formula & space group & method & remark & volume [Å³ per atom] & experiment \\
\hline
Na₂ZnGe₂S₆ & Cc & DFT (PBE) & it relaxed far from the starting structure & 25 & volume 22.68 Å³/atom (293 K, diffraction) \\
Ba₂BiInS₅ & Cmc2₁ & PBE0 & - & 28 & volume 27.36 Å³/atom (293 K, diffraction) \\
LuNiC2 & Amm2 & vdW-DF2 & - & 12 & - \\
SmBiW₂O₉ & Pnma & revTPSS & - & 14 & volume 14.09 Å³/atom (293 K, diffraction) \\